Computed values

[DFT-HSE06] Zr2MoO6 (space group C2/m, monoclinic): maximum site-projected spin moment = 1.777 Bohr magnetons
[DFT (LDA)] BaMgAsH (space group P4/nmm, tetragonal), neutral hydrogen self-interstitial, 32-atom supercell: total magnetic moment per cell = 0.920 Bohr magnetons, maximum site-projected spin moment = 0.328 Bohr magnetons
[r2SCAN+SOC] ZrAu2Al2 (space group P4/nmm, tetragonal), (100) slab, 6.1 Å slab: work function φ = 4.44 eV
[PET-OMAD-S (machine-learned potential)] In3P2Sb (space group Cmc2_1, orthorhombic): V/N = 28.2 A^3/atom
[DFT-PBEsol] Sr2Ag2SeTeF2 (space group P4mm, tetragonal), potassium dopant on a strontium site (site 1 of 2), substituted fraction x = 1/8: substitutional energy = 2.29 eV
[HSE06+D3(BJ)] TaPt2SSe5 (space group Cm), neutral Ta vacancy, 36-atom cell, from the pure elements (remark: doubtful: it includes the strain energy of another functional's geometry): formation energy = 2.70 eV
[MACE-MPA-0 (machine-learned potential)] ZnGaAlO4 (space group Imma, orthorhombic): V/N = 10.3 A^3/atom
[DFT-r2SCAN] AgCu3 (space group Imma, orthorhombic), (001) slab, 14.7 Å slab: ⟨dNN⟩ = 2.541 Å, film thickness (nucleus to nucleus) = 13.06 Å, shortest interatomic distance = 2.470 Å
[DFT-PBEsol] PtAu4Ag4 (space group I4/mmm, tetragonal), (001) slab, 4.1 Å slab (remark: doubtful: the k-mesh, or the interpolation on it, may be too coarse): density of states within about 0.2 eV of the Fermi energy = 0.249 states/eV per atom
[DFT-r2SCAN] Hf3TaSe8, neutral selenium vacancy (site 4 of 4) in a sheet, 36-atom supercell: distance between the outermost atomic planes = 3.573 Å, average outward relaxation of the first-neighbor shell around the defect = 0.386 Å, max. displacement of host atoms = 0.419 Å
[DFT-PBEsol] Mn2CoAl3 (space group P4/mmm), Sn substituting for Al (12-fold site), 1 in 12: a-axis length = 2.775 Å, unit-cell edge length c = 9.754 Å, ⟨dNN⟩ (dopant site, 12-fold coordination) = 2.707 Å, change in average atomic volume = 2.268 %
[DFT (LDA)] ordered SnS0.5Se1.5 (space group Pmn2_1, orthorhombic) (remark: doubtful): electron effective mass = 0.31 m_e
[PET-OMat-S (machine-learned potential)] antiperovskite Fe3NiN: bulk modulus B0 = 129 GPa
[DFT-HSE06] MoIrSi (space group Pnma, orthorhombic), gallium dopant on a silicon site, substituted fraction x = 1/8: substitutional energy = 1.45 eV
[PET-OMat-S (machine-learned potential)] V4InGaC2 (space group P-6m2), (11-20) surface, 4.4 Å film: surface energy σ = 2.29 J m⁻²
[HISS] In3Al2P2As3 (space group Imm2, orthorhombic), (100) slab, 8.2 Å slab: calculated band gap = 2.05 eV
[DFT-PBEsol] IrNi2Sb6 (space group P-31m, trigonal), (11-20) slab, 9.9 Å slab: surface energy σ = 1.19 J m⁻²
[DFT-PBEsol] Ba2HfOS3 (space group Immm, orthorhombic), (010) slab, 10.0 Å slab: CBM depth below vacuum = 2.70 eV
[DFT-PBEsol] Ti5Ge3O (space group P6_3/mcm, hexagonal): density of states within about 0.4 eV of the Fermi energy = 0.567 states/eV per atom
[DFT-HSE06] Mn2CoSn (space group F-43m): density of states within about 0.2 eV of the Fermi energy = 0.115 states/eV per atom, spin polarization ratio near the Fermi energy = 99.98 %, maximum site-projected spin moment = 3.918 Bohr magnetons
[DFT-PBEsol] SrCaSe3S (space group Aem2, orthorhombic): hole effective mass mh* harmonically averaged over directions = 0.421 m_e, G_Hill = 28.74 GPa, Young's modulus (Voigt–Reuss–Hill average) = 72.61 GPa, maximum zone-centre vibrational frequency of the computational cell = 352.6 cm-1, alloy formation enthalpy from the P4/nbm parent compounds SrCaSe4 and SrCaS4 = 13.06 meV/atom, Poisson's ratio νH in the Hill approximation = 0.263
[BEEF-vdW] AgCuIn2Bi2 (space group F222), neutral Ag vacancy, 36-atom cell: density of states within about 0.4 eV of the Fermi energy = 0.409 states/eV per atom
[DFT-r2SCAN] NbPtGe (space group Pnma): crystallographic density Dx = 12.45 g/cc, ⟨dNN⟩ = 2.525 Å, a-axis length = 6.519 Å, b-axis length = 3.909 Å, unit-cell edge length c = 7.547 Å, average nearest-neighbor distance around Pt (CN = 12) = 2.839 Å [experiment: a = 6.447, b = 3.927, c = 7.502 Å (powder XRD, on the paper's own axes)]
[DFT-PBEsol] silver aluminum telluride (space group I-42d, tetragonal), titanium dopant on an aluminum site, substituted fraction x = 1/8: total magnetic moment per cell = 1 Bohr magnetons, maximum site-projected spin moment = 0.856 Bohr magnetons
[DFT-r2SCAN] BaPdP (space group P6_3/mmc, hexagonal), (11-20) slab, 6.2 Å slab: density of states within about 0.2 eV of the Fermi energy = 0.841 states/eV per atom
[DFT-r2SCAN] MgLa2Al (space group Fm-3m, cubic), (110) slab, 5.4 Å slab: calculated band gap = 0.00 eV
[DFT (LDA)] ordered Sn0.1875Si0.8125 (space group Pm, monoclinic), bismuth dopant on a tin site (site 2 of 3), substituted fraction x = 1/6 (remark: doubtful: it includes the strain energy of another functional's geometry): substitutional energy = 0.86 eV
[DFT (LDA)] PtSSe (space group P3m1, trigonal): density of states within about 0.4 eV of the Fermi energy = 0.177 states/eV per atom
[DFT (LDA)] InAlPSb (space group P2_1/m, monoclinic), neutral indium on the aluminum site, 32-atom supercell: density of states within about 0.4 eV of the Fermi energy = 0.333 states/eV per atom
[DFT-r2SCAN] calcium ruthenium trioxide (space group P6_322, hexagonal): V/N = 13.3 A^3/atom [experiment: CaRuO3 (Pnma): volume 11.29 Å³/atom (diffraction)]
[SevenNet-0 (machine-learned potential)] SRO (space group R-3m, rhombohedral): elastic stiffness constant C44 = 3.43 GPa, maximum zone-centre vibrational frequency of the computational cell = 647.1 cm-1, Poisson's ratio νH in the Hill approximation = 0.430 [experiment: SrRuO3 (Pnma): Poisson's ratio 0.343 (polycrystal, 97% dense, ultrasonic pulse-echo)]
[DFT-PBEsol] MnFe3CoNi (space group P4mm) (remark: doubtful; without LO-TO splitting): highest Γ-point phonon frequency = 296 cm-1